Calculations on Sr3ZrTi2O9 (P4/mmm) (under biaxial strain of +1.6% in the (001) plane) with rigid-ion Morse (force field) yield a volume of 13.2 Å³/atom.

With GFN1-xTB (tight binding), we obtain for Al3PAs2 (P3m1) an elastic constant C44 of 26.98 GPa.

With PBE, we obtain for ScTi3N4 (Pm-3m) a volume of 10.0 Å³/atom.

Calculations on FeLa2BiO6 (R-3) (ε_[1-100] = -1.6%, uniaxial) with PBE (remark: doubtful: the gap is so narrow that the bands may be crossed or inverted) yield a calculated band gap of 0.10 eV.

Calculations on Sn6SSe3Te2 (C2/m) with r2SCAN yield a volume of 28.5 Å³/atom.

Calculations on MgAl2CSi (P3m1) (P = 3 GPa) with PBEsol yield a density of states within about 0.2 eV of the Fermi level of 0.186 states/eV per atom.

With PBE, we obtain for InGaAl2Sb4 (Pm) a formation energy of -0.14 eV/atom.

With PBEsol, we obtain for Pb2CoZnSe4 (P4/mmm) a formation energy of -0.11 eV/atom.

Calculations on ordered Ti0.5Zr0.5N (P-6m2) with r2SCAN yield a net magnetic moment of 0.18 μB/atom.

With PW91, we obtain for an isolated sheet of SnPtS4 (ε_biax = +1% in plane) an ionization energy of 6.25 eV.

Calculations on NiSBr (Pmmn) with rev-vdW-DF2 yield a volume of 19.9 Å³/atom.

Calculations on Ag2PbAsI (P3m1) (-1.5% biaxial strain in the (0001) plane) with PBE+D3 yield a volume of 27.6 Å³/atom.

With PBEsol, we obtain for ScInSe3 (Cm) a mean electron effective mass of 0.16 m_e.

Calculations on BaZrS2 (R-3m) (ε_[1-100] = +1.5%, uniaxial) with SevenNet-l3i5 (machine-learned potential) yield a volume of 23.7 Å³/atom.

Calculations on TiFePd (Imma) (at the lattice parameters of ScFePd) with PBE (remark: doubtful) yield a density of states within about 0.2 eV of the Fermi level of 1.149 states/eV per atom, a spin polarisation near the Fermi level of -44.50 % and a largest spin moment on one atom of 2.588 μB.

Calculations on Hg4SSeTe2 (Cm) with PBEsol yield a density of 7.865 g/cm³, a mean distance to the nearest neighbour of 2.643 Å, a lattice constant a of 14.73 Å, a lattice constant b of 4.433 Å, a lattice constant c of 7.676 Å and a β of the conventional cell of 100.1 °.

With r²SCAN+D3(BJ), we obtain for ordered W0.25Mo0.75S2 (Pmm2) (under biaxial strain of +1.5% in the (010) plane, other dimensions fixed) a calculated smallest direct gap of 1.401 eV.

Calculations on Y4MnO7 (C2/m) with r2SCAN yield a largest spin moment on one atom of 4.340 μB.

With PBE, we obtain for ScAl3O6 (Cm) (under biaxial strain of +1% in the (100) plane) a lattice constant a of 10.86 Å, a lattice constant b of 2.989 Å, a lattice constant c of 6.449 Å, a density of 3.664 g/cm³, a mean distance to the nearest neighbour of 1.880 Å and a shortest distance from Al to its first shell of neighbours of 1.767 Å.

With LDA (VWN), we obtain for Pd2MnPt3Ni2 (Cmmm) (at the lattice parameters of Fe2MnPt3Ni2) a calculated band gap of 0.00 eV.

Calculations on ordered Hg0.5Zn0.5Te (P3m1) (at the lattice parameters of CdZnTe2) with PET-OMAD-S (machine-learned potential) (remark: without LO-TO splitting) yield a highest zone-center phonon frequency of 174 cm-1.

With PBE, we obtain for Ti2NbN3 (P-3m1) a volume of 10.0 Å³/atom.

Calculations on tetragonal NbRu with PET-OMat-S (machine-learned potential) yield a volume of 16.1 Å³/atom. As measured, it has a volume of 15.88 Å³/atom (diffraction).

With HSE06@PBE, we obtain for HfSn3O6 (P4/mmm) (P = 4 GPa) a calculated smallest direct gap of 2.814 eV.